With r²SCAN, we obtain for cubic CrRu2Ga in Fm-3m (remark: without LO-TO splitting) a highest phonon wavenumber at q = 0 (without LO–TO splitting) of 232 1/cm.

With GGA-PBEsol, we obtain for Rh2CuSn in P4/mmm (remark: without LO-TO splitting) a highest phonon wavenumber at q = 0 (without LO–TO splitting) of 237 1/cm.

With PET-OMat-S (machine-learned potential), we obtain for Ti8Fe2ZnCd in I4/mmm (+1.5% uniaxial strain along [001]) (remark: without LO-TO splitting) a highest phonon wavenumber at q = 0 (without LO–TO splitting) of 330 1/cm.

With HSE, we obtain for cubic perovskite RbMgCl3 ((110)-plane biaxial strain: -1%) (remark: without LO-TO splitting) a highest phonon wavenumber at q = 0 (without LO–TO splitting) of 272 1/cm.

Calculations on Ta3Mo2Co in P4/mmm with HSE12 (remark: without LO-TO splitting) yield a highest phonon wavenumber at q = 0 (without LO–TO splitting) of 268 1/cm.

With r²SCAN, we obtain for hexagonal Ta2Ga in P6_3/mmc (remark: without LO-TO splitting) a highest phonon wavenumber at q = 0 (without LO–TO splitting) of 236 1/cm.

With MACE-MPA-0 (machine-learned potential), we obtain for AuGeAs2 in C2/m (+3% biaxial strain in the (100) plane) (remark: without LO-TO splitting) a highest phonon wavenumber at q = 0 (without LO–TO splitting) of 213 1/cm.

With r²SCAN, we obtain for cubic HfNiBi in F-43m ((110)-plane biaxial strain: -1.5%) (remark: without LO-TO splitting) a highest phonon wavenumber at q = 0 (without LO–TO splitting) of 199 1/cm.

Calculations on orthorhombic H2HgNCl in Pmma (uniaxial [010] strain of +1%) with DFT-LDA (remark: without LO-TO splitting) yield a highest phonon wavenumber at q = 0 (without LO–TO splitting) of 3113 1/cm.

With GGA-PBEsol, we obtain for tetragonal Li5Cu in P4/mmm (in the Ag5Cu lattice) (remark: without LO-TO splitting) a highest phonon wavenumber at q = 0 (without LO–TO splitting) of 391 1/cm.

With PET-MAD-S 1.6+D3(BJ) (machine-learned potential), we obtain for monoclinic AgCuGa2Te3S in Cm ((001)-plane biaxial strain: +3%) (remark: without LO-TO splitting) a highest phonon wavenumber at q = 0 (without LO–TO splitting) of 297 1/cm.

With PET-OMat-S (machine-learned potential), we obtain for kesterite Ag2ZnSnTe4 (remark: without LO-TO splitting) a highest phonon wavenumber at q = 0 (without LO–TO splitting) of 168 1/cm.

Calculations on tetragonal Sc2PtO2 in I4/mmm with GGA-PBEsol (remark: without LO-TO splitting) yield a highest phonon wavenumber at q = 0 (without LO–TO splitting) of 637 1/cm.

Calculations on TiNBr in R-3m (-3% uniaxial strain along [11-20], other dimensions held) with rVV10 (remark: without LO-TO splitting) yield a highest phonon wavenumber at q = 0 (without LO–TO splitting) of 584 1/cm.

Calculations on rhombohedral La2Rh in R-3m ((0001)-plane biaxial strain: -2.4%) with PET-MAD-S 1.6 (machine-learned potential) (remark: without LO-TO splitting) yield a highest phonon wavenumber at q = 0 (without LO–TO splitting) of 144 1/cm.

Calculations on rhombohedral Zr2InN in R-3m with GGA-PBEsol (remark: without LO-TO splitting) yield a highest phonon wavenumber at q = 0 (without LO–TO splitting) of 528 1/cm.

With PET-OMAD-S (machine-learned potential), we obtain for rhombohedral ordered Ga0.6Al0.4P0.4Sb0.6 in R3m ((0001)-plane biaxial strain: +1%) (remark: without LO-TO splitting) a highest phonon wavenumber at q = 0 (without LO–TO splitting) of 361 1/cm.

Calculations on orthorhombic Cd2SnO4 in Pbam ((100)-plane biaxial strain: -2.4%) with r²SCAN (remark: without LO-TO splitting) yield a highest phonon wavenumber at q = 0 (without LO–TO splitting) of 620 1/cm.

Calculations on β-cristobalite AlPO4 in F-43m with PBEsol+U (remark: without LO-TO splitting) yield a highest phonon wavenumber at q = 0 (without LO–TO splitting) of 1167 1/cm.

With GGA-PBEsol, we obtain for cubic BaLu2O4 in Fd-3m (remark: without LO-TO splitting) a highest phonon wavenumber at q = 0 (without LO–TO splitting) of 581 1/cm.

With r²SCAN, we obtain for cubic FeSi2 in Fm-3m ((111)-plane biaxial strain: -1%) (remark: without LO-TO splitting) a highest phonon wavenumber at q = 0 (without LO–TO splitting) of 333 1/cm.

With r²SCAN, we obtain for monoclinic ordered Mg0.5Zn0.25Cd0.25Te in Pm ((001) plane strained biaxially by +2.4%, remaining dimensions unchanged) (remark: without LO-TO splitting) a highest phonon wavenumber at q = 0 (without LO–TO splitting) of 244 1/cm.

Calculations on tetragonal WPt2Ni in I4/mmm with SevenNet-l3i5 (machine-learned potential) (remark: without LO-TO splitting) yield a highest phonon wavenumber at q = 0 (without LO–TO splitting) of 229 1/cm.

In the lab, Cu2O (cuprite, Pn-3m) at ambient pressure shows a highest zone-centre phonon of 605 cm⁻¹ (single crystal, infrared reflectance with Kramers-Kronig transformation). With r²SCAN, we obtain for cuprite Cu2O (under an applied pressure of 4 GPa) (remark: without LO-TO splitting) a highest phonon wavenumber at q = 0 (without LO–TO splitting) of 678 1/cm.

Calculations on rhombohedral MgCaS2 in R-3m with GGA-PBEsol (remark: without LO-TO splitting) yield a highest phonon wavenumber at q = 0 (without LO–TO splitting) of 313 1/cm.

Calculations on ZnAlAsSe in R3m with BEEF-vdW (remark: without LO-TO splitting) yield a highest phonon wavenumber at q = 0 (without LO–TO splitting) of 351 1/cm.

Calculations on rhombohedral AlGeS2 in R-3m with PET-OMAD-S (machine-learned potential) (remark: without LO-TO splitting) yield a highest phonon wavenumber at q = 0 (without LO–TO splitting) of 440 1/cm.

Calculations on tetragonal La2IrGaSb in P4/mmm with GGA-PBEsol (remark: without LO-TO splitting) yield a highest phonon wavenumber at q = 0 (without LO–TO splitting) of 343 1/cm.

With GGA-PBEsol, we obtain for Ti2NbRh3 in P4/mmm (remark: without LO-TO splitting) a highest phonon wavenumber at q = 0 (without LO–TO splitting) of 287 1/cm.

Calculations on cubic Zr3As in Pm-3n with GGA-PBEsol (remark: without LO-TO splitting) yield a highest phonon wavenumber at q = 0 (without LO–TO splitting) of 226 1/cm.

With GGA-PBEsol, we obtain for SnAlF5 in Immm (remark: without LO-TO splitting) a highest phonon wavenumber at q = 0 (without LO–TO splitting) of 594 1/cm.

Calculations on monoclinic ordered In0.5Al0.25Ga0.25P0.5Sb0.5 in Cm ((010)-plane biaxial strain: -0.8%) with PET-MAD-S 1.6 (machine-learned potential) (remark: without LO-TO splitting) yield a highest phonon wavenumber at q = 0 (without LO–TO splitting) of 367 1/cm.